Compound	Symmetry	Case	Functional	Remark	Result	experiment
quartz (silicon(IV) oxide)	P3221	O-site N, sublattice concentration 1/18	r²SCAN	-	cell parameter a 4.922 Å; cell parameter along the c axis 5.427 Å; average distance from the impurity site to the 2 nearest atoms 1.707 Å; relative variation of the volume per atom 0.834 %	-
MgZn2Se3	P3m1	Al substituting for Zn (site 2 of 2), 1 in 8	PBEsol	-	calculated width of the largest electronic gap close to E_F 1.353 eV; calculated energy of the lowest unoccupied state relative to the highest occupied state 0.000 eV	-
Co8FeS4Se4	I4/mmm	-	PET-OMat-S (machine-learned potential)	-	Debye temperature from elastic constants 370.5 K	-
iron(II) metasilicate	C2/c	(001) facet, film thickness 7.5 Å	PBE0	-	magnetic moment per atom 0.8 μB per atom	-
beta-tritin tetranitride	P63/m	(0001) facet, film thickness 6.9 Å	HSE06	-	calculated minimum direct energy gap 0.886 eV	bulk Sn3N4 (γ, spinel, Fd-3m): band gap 1.6 eV (direct, approximate)
rock-salt lead monotelluride	Fm-3m	neutral Pb monovacancy, 32 atoms per supercell	revPBE	doubtful	net spin magnetic moment per cell 0.231 μ_B; maximum spin magnetic moment on a single atom 0.011 μ_B	-
Hf2Zr3VN6	C2	-	HSE06	-	calculated E_g 0.0 eV	-
Ba2HfO9SrTi2	P3m1	neutral interstitial Sr, 30-atom cell, chemical potentials of the pure elements	rSCAN	doubtful: it includes the strain energy of another functional's geometry	formation energy 4.7 eV	-
C4Hf2MoTi	C2/m	(010) facet, film thickness 7.9 Å	r²SCAN	doubtful: it includes the strain energy of another functional's geometry	specific surface energy 3.3 J/m²	-
ordered AlTe0.5Se0.25S0.25	P3m1	Al-site Sn (site 2 of 4), sublattice concentration 1/16	PBEsol	doubtful: it includes the strain energy of another functional's geometry	energy of substitution 1.2 eV	-
alpha-germanium	-	-	MACE-MPA-0 (machine-learned potential)	-	V/N 23 Å3/atom	volume 22.63 Å³/atom (diffraction)
CsCl-type iron monoaluminide	-	(110) facet, film thickness 8.3 Å	r²SCAN	-	magnetic moment per atom 1.1 μB per atom	-
AgCs5S2Se	Cm	-	PET-OMAD-S+D3(BJ) (machine-learned potential)	-	V/N 37 Å3/atom	-
MnNbO4	I-4m2	-	PBE	-	V/N 12 Å3/atom	-
Al2C4Mo3Ti3	P3m1	Mo-site Nb (site 3 of 3), sublattice concentration 1/12	PBE	-	energy of substitution -0.6 eV	-
elemental iron	-	(001) surface slab, thickness ≈ 7 Å	RPBE	-	WF 3.7 eV	-
ordered Zn0.25Cd0.75Se	I-42m	free-standing 2D crystal, thickness 1 layer	LDA	-	electron effective mass m* 0.32 m_e	-
CGeSi2	Pmn21	(110) facet, film thickness 9.2 Å	rSCAN	-	DOS near E_F (about ±0.2 eV) 0.179 states/eV per atom	-
ZrTi2N3	P-3m1	(10-10) surface, 8.0 Å film	PBEsol	-	WF 4.1 eV	-
titanium orthosilicate	Cmmm	(100) facet, film thickness 9.4 Å	PBE	-	calculated minimum direct energy gap 0.685 eV	-
GeHfN8Si4	I-4	-	PBE	doubtful: it includes the strain energy of another functional's geometry	mixing energy relative to GeSi2N4 and HfSi2N4 in the I-42d structure 59.09 meV/atom	-
ordered Cd0.25Mg0.5Zn0.25O	Pm	neutral interstitial Cd, 32 atoms per supercell	PBEsol	-	calculated width of the largest electronic gap close to E_F 0.784 eV; calculated energy of the lowest unoccupied state relative to the highest occupied state 0.784 eV	-
GaAl2NAs2	Imm2	(100) surface, 7.6 Å film	r2SCAN+D3(BJ)	-	ionization potential 5.5 eV	-
ordered ZnS0.5Se0.5	R3m	neutral Zn monovacancy (next to 1 S and 3 Se), 28 atoms per supercell	r²SCAN	-	average outward breathing displacement of the defect's nearest neighbours -0.128 Å; largest displacement magnitude among host-lattice atoms 0.163 Å	-